First-principles data

Q: What does r²SCAN give for A15 vanadium-gallium (remark: without LO-TO splitting)?
A: The highest Γ-point phonon frequency is 266 cm^-1.

Q: What does r²SCAN give for Mg2AgZn2Hg [C2/m] (+0.75% biaxial strain in the (001) plane) (remark: without LO-TO splitting)?
A: The highest Γ-point phonon frequency is 245 cm^-1.

Task: estimate the PBEsol result for tetragonal Na2CuAsSe4 [I-42m] (fixed Na2CuAsS4 cell) (remark: without LO-TO splitting).
Answer: highest Γ-point phonon frequency 310 cm^-1

As measured, MgGa2O4 (alloy, Fd-3m) has a highest zone-centre phonon of 752.2 cm⁻¹ (Raman).
Task: estimate the r2SCAN+D4 result for orthorhombic magnesium gallium oxide [Cmcm] (remark: without LO-TO splitting).
Answer: highest Γ-point phonon frequency 728 cm^-1

Task: estimate the r²SCAN result for tetragonal HfCuSi2 [P4/nmm] ((001) biaxial strain, ε = -1.2%) (remark: without LO-TO splitting).
Answer: highest Γ-point phonon frequency 367 cm^-1

Task: estimate the HSE06 result for cubic TaFeNiAl [F-43m] (fixed TaFeIrAl cell) (remark: without LO-TO splitting).
Answer: highest Γ-point phonon frequency 276 cm^-1

Task: estimate the HISS result for tetragonal LaLuV2O8 [I-4m2] (remark: without LO-TO splitting).
Answer: highest Γ-point phonon frequency 970 cm^-1

Task: estimate the PBEsol result for orthorhombic Zr2Co2Ag [Immm] (under biaxial strain of +1.5% in the (001) plane, other dimensions fixed) (remark: without LO-TO splitting).
Answer: highest Γ-point phonon frequency 276 cm^-1